Computed values

r2SCAN predicts that PtSn2Zr2Se10 in P3m1 (remark: doubtful: it includes the strain energy of another functional's geometry) has a formation energy of -0.9 eV per atom.

TASK gives ordered Mg0.25Cd0.25Zn0.5Te in P3m1 a computed energy band gap of 2.4 eV.

rVV10 gives Nb2Ni3S8 in P-3m1 (remark: not the ground state) a volume of 20 Å³/atom.

PBEsol gives Ni9PtFe2 in Cmmm (-1.5% [001] uniaxial strain) a density of states within about 0.4 eV of the Fermi energy of 1.094 states/eV per atom, a spin polarization P close to the Fermi level of -49.43 %, a largest local magnetic moment (spin contribution) of 2.811 μ_B, an E(ε) − E(0) of 1.198 meV atom⁻¹ and a uniaxial tensile stress (negative in compression) of -2.360 GPa.

PBEsol predicts that ordered Cu3VS2Te0.5Se1.5 in Cm (+1% biaxial strain parallel to (001), zero out-of-plane strain) has an orientationally averaged effective hole mass (harmonic average) of 0.534 m0, an E(ε) − E(0) of 1.083 meV atom⁻¹ and an avg. in-plane stress (+ = tension) of 0.963 GPa.

PBEsol gives CdTiWO6 in P-31c a volume of 12 Å³/atom.

HISS predicts that Mo2As2P in Cm has a density of states within about 0.4 eV of the Fermi energy of 0.200 states/eV per atom.

G0W0+BSE predicts that HfSi5N8 in I-4 has a lowest direct exciton binding energy of 0.411 eV and an index of refraction at 589 nm (excitons included) of 2.331.

QSGW predicts that BaKP in F-43m (-1.2% isotropic strain within the (110) plane) has a computed energy band gap of 2.3 eV.

HSE03 predicts that C12H32N2Se9 in C2 has a computed energy band gap of 2.3 eV.

HLE17 predicts that ordered Ba0.5Ca0.5HgAs in P-3m1 has a computed energy band gap of 0.0 eV.

PET-MAD-S 1.6 (machine-learned potential) predicts that indium(I) bromide in Fm-3m has a volume of 36 Å³/atom. Experiment gives InBr (Cmcm) a volume of 32.67 Å³/atom (diffraction).

HSE12 gives an atomically thin sheet of ordered SnSe0.5Te0.5 (-2.4% in-plane biaxial strain) a computed direct band gap of 0.686 eV.

PBEsol predicts that ordered SrZr0.5Ti0.5O3 in P4/mmm has a formation energy of -3.3 eV per atom.

r2SCAN predicts that Au2U in Cmmm has a formation energy of -0.5 eV per atom.

PBEsol predicts that Ga5N3O3 in Pmm2 has an effective mass of electrons of 0.22 m0.